Simulation summary

Within PBEsol, NiAs-type AlAs is found to have a N(E) within ~0.2 eV of E_F of 0.206 states/eV per atom, an average v_F of 6.506 10⁵ m/s and an energy relative to zinc blende of 169.6 meV/atom.
Within PBE, TaSnS2Se2 (space group P3m1, No. 156) is found to have a N(E) within ~0.2 eV of E_F of 0.353 states/eV per atom.
Within PBEsol, Sn3CGe2 (space group I-4m2, No. 119) (uniaxial strain ∥ [110]: +3%) is found to have a N(E) within ~0.2 eV of E_F of 0.171 states/eV per atom, an energy difference ΔE with respect to the unstrained lattice of 4.552 meV/atom and a σ_uniaxial (tensile > 0) of 2.154 GPa.
Within r2SCAN, InGaAsSb (space group R3m, No. 160) is found to have a N(E) within ~0.2 eV of E_F of 0.084 states/eV per atom.
Ir2Pd (space group I4/mmm, No. 139) ((001) in-plane biaxial strain of -1.6%) was studied in SCAN, where its N(E) within ~0.2 eV of E_F equals 1.087 states/eV per atom, its average v_F equals 4.408 10⁵ m/s and its mean biaxial stress (tension positive) equals -8.772 GPa.
A sheet of HfTaSe4 was studied in PBE, where its N(E) within ~0.2 eV of E_F equals 0.358 states/eV per atom.
Nb2S3Se (space group P3m1, No. 156) ((0001) in-plane biaxial strain of -2%) was studied in PBE+D3(BJ), where its N(E) within ~0.2 eV of E_F equals 0.857 states/eV per atom, its energy difference ΔE with respect to the unstrained lattice equals 11.67 meV/atom and its mean biaxial stress (tension positive) equals -4.836 GPa.
SrBi2TiO6 (space group P4/mmm, No. 123) was studied in WC, where its N(E) within ~0.2 eV of E_F equals 0.602 states/eV per atom, its degree of spin polarisation around E_F equals 74.69 % and its largest atomic spin magnetic moment equals 1.903 μB.
alpha-TiO was studied in LDA, where its N(E) within ~0.2 eV of E_F equals 0.408 states/eV per atom.
RuCoPtAl3 (space group P4mm) was studied in vdW-DF2, where its N(E) within ~0.2 eV of E_F equals 0.308 states/eV per atom, its degree of spin polarisation around E_F equals 6.52 % and its largest atomic spin magnetic moment equals 0.402 μB.
Within PBEsol, Ir2Si (space group P63/mmc, No. 194) (using the Pt2Si cell parameters) is found to have a N(E) within ~0.2 eV of E_F of 0.918 states/eV per atom.
Within PBEsol, Ti2PdNiSi4 (space group Pm, No. 6) (uniaxial strain ∥ [001]: +3.6%) is found to have a N(E) within ~0.2 eV of E_F of 0.517 states/eV per atom, an energy difference ΔE with respect to the unstrained lattice of 5.324 meV/atom and a σ_uniaxial (tensile > 0) of 3.133 GPa.
Ag (space group Fm-3m) (+1.2% uniaxial strain along [110]) was studied in PBE (remark: doubtful: the differences between the cells may be largely numerical noise or rounding), where its N(E) within ~0.2 eV of E_F equals 0.277 states/eV per atom and its average v_F equals 13.90 10⁵ m/s.
Ti2SiGe (space group Pmmm) was studied in r2SCAN, where its N(E) within ~0.2 eV of E_F equals 0.540 states/eV per atom.
Within PBE, LaMn2Si2 (space group I4/mmm, No. 139) (uniaxial strain ∥ [110]: +4.5%) is found to have a N(E) within ~0.2 eV of E_F of 0.632 states/eV per atom, a degree of spin polarisation around E_F of -24.02 %, a largest atomic spin magnetic moment of 1.947 μB, an energy difference ΔE with respect to the unstrained lattice of 19.14 meV/atom and a σ_uniaxial (tensile > 0) of 7.892 GPa. When unstrained LaMn2Si2 (I4/mmm) is measured, the ordered moment is 2.4 μB (for Mn, roughly, the total moment in a canted structure, at 2 K, by neutron diffraction).
Within PBE, Hf2NiCu (space group Amm2, No. 38) (+1% equibiaxial strain in (001), other strain components zero) is found to have a N(E) within ~0.2 eV of E_F of 0.985 states/eV per atom, an average v_F of 2.194 10⁵ m/s, an energy difference ΔE with respect to the unstrained lattice of 3.167 meV/atom and a mean biaxial stress (tension positive) of 2.891 GPa.
BaCdSn2 (space group Amm2, No. 38) was studied in PBEsol, where its N(E) within ~0.2 eV of E_F equals 0.443 states/eV per atom.
Au4GeSiSb4 (space group Amm2, No. 38) was studied in PBE, where its N(E) within ~0.2 eV of E_F equals 0.384 states/eV per atom.
Within AM05, a freestanding sheet of Pt3Se4Te2 (both in-plane lattice constants changed by +2%) is found to have a N(E) within ~0.2 eV of E_F of 0.286 states/eV per atom, an energy difference ΔE with respect to the unstrained lattice of 8.159 meV/atom and an average in-plane stress (tensile positive) of 4.322 N/m.
Within PBE, Mn2CoNi (space group P2/m) is found to have a N(E) within ~0.2 eV of E_F of 1.589 states/eV per atom and an average v_F of 2.558 10⁵ m/s.
Within LDA, TaNbAsP (space group Imm2, No. 44) ((010) in-plane biaxial strain of -3.6%) is found to have a N(E) within ~0.2 eV of E_F of 0.154 states/eV per atom and an average v_F of 3.906 10⁵ m/s.
InVTe3 (space group P3m1, No. 156) (+2% equibiaxial strain in (0001), other strain components zero) was studied in LDA, where its N(E) within ~0.2 eV of E_F equals 0.665 states/eV per atom, its degree of spin polarisation around E_F equals 94.90 % and its largest atomic spin magnetic moment equals 2.525 μB.
NiCu3 (space group R-3m, No. 166) ((0001) in-plane biaxial strain of -1%) was studied in LDA, where its N(E) within ~0.2 eV of E_F equals 0.475 states/eV per atom, its average v_F equals 5.783 10⁵ m/s, its energy difference ΔE with respect to the unstrained lattice equals 2.884 meV/atom and its mean biaxial stress (tension positive) equals -4.602 GPa.
Fe2Pt3PdNi2 (space group Pmm2, No. 25) was studied in r2SCAN, where its N(E) within ~0.2 eV of E_F equals 0.610 states/eV per atom, its degree of spin polarisation around E_F equals -45.61 % and its largest atomic spin magnetic moment equals 3.404 μB.